r2SCAN gives Sc17B36Te (space group R-3m) a cell volume per atom of 10 Å^3/atom. r2SCAN predicts that Rb3AlO3 (space group C2/m) has a cell volume per atom of 19 Å^3/atom. r2SCAN gives TmRh6Si4 (space group P-6m2) a cell volume per atom of 14 Å^3/atom. r2SCAN gives Hf3AlB8 (space group P6/mmm) a cell volume per atom of 10 Å^3/atom. PBEsol gives C15 HfNi2 (space group Fd-3m) a cell volume per atom of 13 Å^3/atom. Experiment gives it a volume of 13.72 Å³/atom (diffraction). HSE06+D3 predicts that AlSiCN (space group P3m1) has a cell volume per atom of 10 Å^3/atom. optB86b-vdW gives scheelite-type calcium selenate a cell volume per atom of 12 Å^3/atom. HSE06 predicts that CaMoO3 (space group Pnma) has a cell volume per atom of 12 Å^3/atom. In experiments on CaMoO3 (Pnma), the volume is 11.84 Å³/atom (diffraction). r2SCAN gives TiPd5 (space group Cmmm) a cell volume per atom of 15 Å^3/atom. r2SCAN gives LiHf3As4 (space group P2/c) a cell volume per atom of 20 Å^3/atom. HSE06+D3 gives m-gallium monotelluride a cell volume per atom of 29 Å^3/atom. In experiments on it, the volume is 29.94 Å³/atom (diffraction). r2SCAN predicts that Fe5Pt4 (space group I4/mmm) has a cell volume per atom of 14 Å^3/atom. r2SCAN predicts that K2AuP (space group Cmcm) has a cell volume per atom of 28 Å^3/atom. In the lab, K2AuP (Cmcm) shows a volume of 27.90 Å³/atom (diffraction). r2SCAN gives Ag2InAlO4 (space group P2/m) a cell volume per atom of 13 Å^3/atom. r²SCAN+rVV10 predicts that RbCu3Te2 (space group C2/m) has a cell volume per atom of 24 Å^3/atom. r2SCAN predicts that MgZn2-type YRe2 has a cell volume per atom of 19 Å^3/atom.